| Formula | Space group | System | Method | Remark | Result | measured |
|---|---|---|---|---|---|---|
| CoPt2Ni | Cm | - | BEEF-vdW | - | density of electronic states g(E) within roughly 0.4 eV on either side of the Fermi level 1.264 states/eV per atom; spin polarization around the Fermi energy -54.29 %; largest single-site spin moment (m_max) 1.936 μ_B | - |
| LiBaBi | P63/mmc | (11-20) surface, 9.9 Å film | PBEsol | - | surface energy σ 0.64 J m⁻² | - |
| WZ indium phosphide | - | - | HSE06 | - | calculated bandgap energy 1.44 eV | InP (P63mc): band gap 1.42 eV (nanostructure, 300 K, photoluminescence) |
| LaTl5S4 | P-1 | neutral S vacancy (next to 2 La and 4 Tl), 30-atom cell, from the pure elements | r²SCAN+rVV10 | - | ΔE_f 3.36 eV | - |
| PtS2 (platinum disulfide) | R-3m | sheet, 2-layer stack | TASK | doubtful | electron effective mass 0.57 m₀ | - |
| PtNiCuRu | Imm2 | - | HSE06 | - | highest zone-center phonon frequency of the computed cell 250.9 cm-1 | - |
| LaGa2Si2(11-20) slab | P-3m1 | d_slab = 12.8 Å | HSE06 | doubtful: it includes the strain energy of another functional's geometry | surface energy σ 0.92 J m⁻² | - |
| Cd2Zn4S3Se3 | Pm | Cl substituting for Se (site 2 of 3), 1 in every 6 substituted | MACE-MPA-0+D3(BJ) (machine-learned potential) | - | substitution energy E_sub -0.13 eV | - |
| Ca2HgBr6 | C2/m | - | rVV10 | - | cell volume per atom 31.5 Å3/atom | - |
| W3GeSi5 | - | (110) film, slab thickness of about 9 Å | BEEF-vdW | - | E_vac − E_F 4.61 eV | - |
| Co3Zn | R-3m | - | HISS | - | magnetic moment per atom 1.38 μB/atom | - |
| 2H-gallium(II) sulfide | - | Ge substituting for S, 1 in every 16 substituted | rVV10 | - | substitution energy E_sub 3.07 eV | - |
| GaAl3N3As | P3m1 | (11-20) surface, 8.2 Å film | r²SCAN+D3(BJ)-ATM | - | EA 3.70 eV | - |
| PdSe2 (palladium diselenide) | Pa-3 | Ge substituting for Pd, 1 in every 8 substituted | PBEsol | - | density of electronic states g(E) within roughly 0.4 eV on either side of the Fermi level 0.575 states/eV per atom | - |
| CsPdTe(010) slab | C2/m | d_slab = 6.9 Å | LDA | - | calculated bandgap energy 0.19 eV | - |
| MoRu4Al3 | P4/mmm | - | LDA | - | density of electronic states g(E) within roughly 0.4 eV on either side of the Fermi level 0.458 states/eV per atom | - |
| Cr3Fe(0001) slab | R-3m | d_slab = 5.6 Å | MEAM (force field) | - | surface energy σ 2.36 J m⁻² | - |
| MgSc2Ni | P4/mmm | Zn substituting for Mg, 1 in every 8 substituted | HSE06 | - | density of electronic states g(E) within roughly 0.4 eV on either side of the Fermi level 0.534 states/eV per atom | - |
| Pt4Ag5 | I4/mmm | neutral Ag-on-Pt antisite defect, 27-atom supercell | r2SCAN | - | density of electronic states g(E) within roughly 0.4 eV on either side of the Fermi level 0.516 states/eV per atom | - |
| RbK5As2 | P3m1 | (11-20) surface, 14.4 Å film | mBEEF | - | EA 2.16 eV | - |
| Ga2SiS | I-42d | - | MACE-MPA-0 (machine-learned potential) | - | lowest zone-centre optic mode frequency (negative when imaginary) 54.99 cm-1 | - |
| V4CoNi4 | I4/mmm | - | PET-OMat-S (machine-learned potential) | - | Voigt–Reuss–Hill shear modulus 59.56 GPa; Young's modulus (Voigt–Reuss–Hill average) 162.5 GPa; elastic constant C11 273.3 GPa; elastic constant C12 153.0 GPa; elastic constant C13 179.3 GPa; elastic constant C33 230.1 GPa | - |
| Al6PAsSb4 | P1 | B substituting for Al (site 6 of 6), 1 in every 24 substituted | r2SCAN | - | cell length a 4.197 angstrom; unit cell dimension b 8.414 angstrom; length of lattice vector c 9.350 angstrom; mean dopant-site bond length (CN = 4) 2.224 angstrom; atomic volume change ΔΩ/Ω_0 -1.952 % | - |
| Y3ZnGa2(10-10) slab | P-3m1 | d_slab = 4.3 Å | PBEsol | doubtful | density of electronic states g(E) within roughly 0.2 eV on either side of the Fermi level 0.819 states/eV per atom | - |
| HfZr4TiSi4 | P4/m | neutral B interstitial, 30-atom supercell, referenced to the pure elements | SCAN+rVV10 | doubtful: it includes the strain energy of another functional's geometry | ΔE_f -0.82 eV | - |
| Fr2CuF6 | Fm-3m | neutral O interstitial, 36-atom supercell | r2SCAN | doubtful: the cells may differ in a second way, such as a distortion that only some of them made, so their differences needn't come from the stated change | density of electronic states g(E) within roughly 0.4 eV on either side of the Fermi level 0.267 states/eV per atom | - |
| Ca3ZnO | R-3m | F substituting for O, 1 in every 7 substituted | LDA | doubtful: it includes the strain energy of another functional's geometry | substitution energy E_sub 0.60 eV | - |
| Pd5CuSn2 | Pbam | neutral N interstitial, 32-atom supercell, referenced to the pure elements | r2SCAN | - | ΔE_f 3.10 eV | - |
| Sc5ZrP6 | C2/m | - | PET-OMat-S (machine-learned potential) | - | lowest zone-centre optic mode frequency (negative when imaginary) 139.9 cm-1 | - |
| Cd2Sn2SeS2Te | P4mm | - | LDA | doubtful: it includes the strain energy of another functional's geometry | Cd2Sn2Se3Te–Cd2Sn2S3Te mixing energy (P4mm endmembers as reference) 16.96 meV/atom | - |
| Co5NiAl6(100) slab | P2/m | d_slab = 12.0 Å | HSE06 | - | density of electronic states g(E) within roughly 0.2 eV on either side of the Fermi level 0.259 states/eV per atom | - |
| YScIrZn | F-43m | (110) surface, 4.7 Å film | vdW-DF3-opt1 | - | density of electronic states g(E) within roughly 0.2 eV on either side of the Fermi level 1.095 states/eV per atom | - |